Simulation summary

ScGa$_7$N$_8$ (No. 8) by DFT-r2SCAN → band gap's slope at 300 K (by vibrations at a fixed lattice) -0.35 meV/K, band gap's zero point shift (by vibrations at a fixed lattice) -211 meV, band gap's shift at 300 K (by vibrations at a fixed lattice) -270 meV
AgInSnS$_4$ (No. 74) by DFT-r2SCAN → band gap's slope at 300 K -0.53 meV/K, band gap's zero point shift -114 meV, band gap's shift at 300 K -220 meV, band gap's change from 0 to 300 K -106 meV, mean electronic permittivity 7.50
Mg$_3$ZnSe$_4$ (No. 215) by DFT-r2SCAN → band gap's slope at 300 K (by thermal expansion) -0.07 meV/K, band gap's zero point shift (by thermal expansion) -21 meV, band gap's shift at 300 K (by thermal expansion) -29 meV
wurtzite-derived cadmium germanium nitride by DFT-r2SCAN → band gap's slope at 300 K -0.47 meV/K, band gap's zero point shift -229 meV, band gap's shift at 300 K -310 meV, band gap's change from 0 to 300 K -81 meV, mean electronic permittivity 6.10
GaAlN$_2$ (No. 156) by DFT-r2SCAN → band gap's slope at 300 K -0.46 meV/K, band gap's zero point shift -329 meV, band gap's shift at 300 K -401 meV, band gap's change from 0 to 300 K -72 meV, mean electronic permittivity 4.80 [lab value: Al0.5Ga0.5N (alloy, P63mc): electronic permittivity = 4.4 (film, in the basal plane, infrared ellipsometry)]
double perovskite Ba$_2$YSbO$_6$ by DFT-r2SCAN → band gap's slope at 300 K (by vibrations at a fixed lattice) -1.21 meV/K, band gap's zero point shift (by vibrations at a fixed lattice) -527 meV, band gap's shift at 300 K (by vibrations at a fixed lattice) -758 meV